[RPBE] W2Re2S5Se3 in P3m1: density of states within about 0.4 eV of the Fermi level = 0.375 states/eV per atom
[HSE] FeInO3 in R32, at 4 GPa: net magnetic moment = 0.00 μB/atom
[r²SCAN] rock-salt InTe (remark: without LO-TO splitting): highest zone-center phonon frequency = 82 cm-1
[PET-OMAD-S (machine-learned potential)] Sn2Ge2Se3Te in P4/mmm, at 2 GPa: volume = 24.3 Å³/atom
[PET-OMat-S (machine-learned potential)] Sn2Pb2CGe3 in R3m (remark: without LO-TO splitting): highest zone-center phonon frequency = 481 cm-1
[AM05] TlMnLaMoO6 in F-43m, on the lattice of TlMgLaMoO6: net magnetic moment = 0.37 μB/atom
[GGA-PBEsol] Zr3N2O3 in Cmc21: formation energy = -2.68 eV/atom
[rSCAN] theta-TaN: computed band gap = 0.00 eV; vs experiment: TaN (ε, hexagonal, P-62m): band gap 0 eV (a metal, no gap)
[r²SCAN] Cd3In in Immm, +1.6% uniaxial strain along [100]: density of states within about 0.2 eV of the Fermi level = 0.300 states/eV per atom
[r²SCAN] YScAl4N6 in Cm, +1.5% biaxial strain in the (001) plane: longest distance from Sc to its first shell of neighbours = 2.217 Å, strain normal to the (001) plane = -2.287 %
[DFT-LDA] In2GaAlO6 in Cm, +2.25% uniaxial strain along [010]: volume = 11.1 Å³/atom
[AM05] Li3N in P6/mmm, +1% biaxial strain in the (0001) plane, other dimensions held (remark: without LO-TO splitting): highest zone-center phonon frequency = 687 cm-1
[mBJ] SnGeS4 in I-4: computed band gap = 2.96 eV
[GGA-PBE] Na4RuIrO6 in C2, at 2 GPa: net magnetic moment = 0.25 μB/atom
[GGA-PBE] open-framework Si (Si24) in Cmcm: lowest optical phonon at the zone centre (negative if imaginary) = 57.54 cm⁻¹
[PET-OMat-S+D3(BJ) (machine-learned potential)] rock-salt SrSe in Fm-3m: volume = 30.1 Å³/atom; vs experiment: volume 30.23 Å³/atom (diffraction)
[GGA-PBE] Ca6MnN5 in P63/mcm, no spin (remark: doubtful: it includes the strain energy of another functional's geometry): energy relative to the ferromagnetic start = 811.8 meV per Mn atom
[GGA-PBE] GeSnO4 in Cmmm, on the lattice of GeTiO4: mean distance to the nearest neighbour = 1.900 Å, mean distance from the Sn site to its 6 nearest neighbours = 2.017 Å
[LDA+U] CuSe2O5 in C2/c, +1.5% biaxial strain in the (010) plane (remark: not the ground state): net magnetic moment = 0.00 μB/atom
[GGA-PBEsol] NbSi in Cmmm: density of states within about 0.2 eV of the Fermi level = 0.516 states/eV per atom, mean Fermi velocity = 7.200 10⁵ m/s
[PBE+U] CsMn2F6 in Fd-3m: formation energy = -2.97 eV/atom
[GGA-PBEsol] Mn3Co2NiSi6 in Cmmm: volume = 12.7 Å³/atom
[r²SCAN+rVV10] wurtzite SiGe in P63mc: energy relative to the Pmm2 structure = 16.19 meV/atom
[DFT-LDA] CdZnSeTe in R3m, +1.5% uniaxial strain along [1-100]: volume = 27.6 Å³/atom
[TPSS] SnGe2O6 in C2, +2.4% biaxial strain in the (001) plane, other dimensions held (remark: doubtful): hole mass (harmonic mean over directions) = 4.707 m_e
[GFN1-xTB (tight binding)] In6P4SbAs in C2, +3.6% shear strain between [100] and [010]: energy relative to the unstrained cell = 2.599 meV/atom, shear stress = 0.855 GPa
[r²SCAN] LaYAl2O6 in R32, -2% uniaxial strain along [0001]: lattice constant a = 5.337 Å, lattice constant c = 12.64 Å, density = 6.035 g/cm³, mean distance to the nearest neighbour = 1.983 Å, shortest distance from Al to its first shell of neighbours = 1.882 Å, longest distance from Al to its first shell of neighbours = 1.904 Å
[rigid-ion Morse (force field)] Ge3SiO8 in Cmmm, +0.5% biaxial strain in the (100) plane: energy relative to the unstrained cell = 0.855 meV/atom, mean in-plane stress, positive in tension = 2.975 GPa
[r²SCAN] TiTaW2N4 in P3m1, at 6 GPa: density of states within about 0.2 eV of the Fermi level = 0.479 states/eV per atom
[GGA-PBE] SiO2 in C2/c, +3% uniaxial strain along [001]: lattice constant a = 8.872 Å, lattice constant b = 5.057 Å, lattice constant c = 9.227 Å, density = 2.067 g/cm³, mean distance to the nearest neighbour = 1.624 Å, shortest distance from O to its first shell of neighbours = 1.621 Å; vs experiment: unstrained SiO2 (amorphous, fused quartz fiber): density 2.2 g/cm³
[r²SCAN] SrCuO2 in P4/mmm, on the lattice of CaCuO2: computed band gap = 0.00 eV; vs experiment: SrCuO2 (Cmcm): optical gap 1.42 eV (roughly, for light polarised along the Cu–O chains, at 300 K, by optical absorption and photoreflectance, on a single crystal)
[PET-OMat-S (machine-learned potential)] CoCu4O5 in P3m1: bulk modulus = 131 GPa